## NiPtAg₂Cu₄ (P4/mmm, No. 123), (001) biaxial strain, ε = -1.2%
PET-OMAD-S (machine-learned potential) results
atomic volume: 13 Å^3/atom

## YRu₃Si₂ (P6/mmm, No. 191)
SCAN results
theoretical E_g: 0.0 eV

## cobalt aluminide (CoAl) (R3̄m, No. 166), -1.5% [112̄0] uniaxial strain
PBE results
magnetic moment per atom: 0.3 μ_B/atom

## hexagonal La2O3 (P-3m1)
PBEsol results
frequency of the lowest Γ-point optical mode (negative values denote imaginary frequencies): 104.0 cm-1
direction-averaged optical dielectric constant: 4.868
direction-averaged n(0): 2.206
birefringence Δn (n_e − n_o): -0.020
measured: electronic permittivity 4 (from refractive index squared), refractive index 2.03 (at 589 nm, only one index listed)

## h-boron nitride (P6₃/mmc, No. 194), +2% [11̄00] uniaxial strain
GFN1-xTB (tight binding) results
atomic volume: 9 Å^3/atom
measured: unstrained BN (P63/mmc): volume 9.04 Å³/atom (diffraction)

## PbSiGe₂ (P2, No. 3)
LDA results
density of states within about 0.2 eV of the Fermi energy: 0.443 states/eV per atom
mean carrier speed at the Fermi energy: 9.489 10⁵ m/s

## KAgIn₂Se₄ (I4̄, No. 82), under 8 GPa pressure
SevenNet-l3i5 (machine-learned potential) results
atomic volume: 24 Å^3/atom

## rock-salt titanium nitride (Fm3̄m, No. 225)
RPBE results
atomic volume: 10 Å^3/atom
measured: volume 9.49 Å³/atom (diffraction)

## CoPtNi (Imm2, No. 44)
PBE results
magnetic moment per atom: 1.0 μ_B/atom

## SrFeNS2 (P4/mmm)
PBEsol results
magnetic moment per atom: 0.3 μ_B/atom

## InGaPSb (Pmm2, No. 25), (001) biaxial strain, ε = -2.4%
PBE results
elastic strain energy: 8.713 meV/atom
half-trace of the in-plane stress tensor (compression negative): -2.094 GPa

## Sn₅S₉Se, freestanding sheet, strained +3% along both in-plane axes
PBEsol results
theoretical E_g: 1.2 eV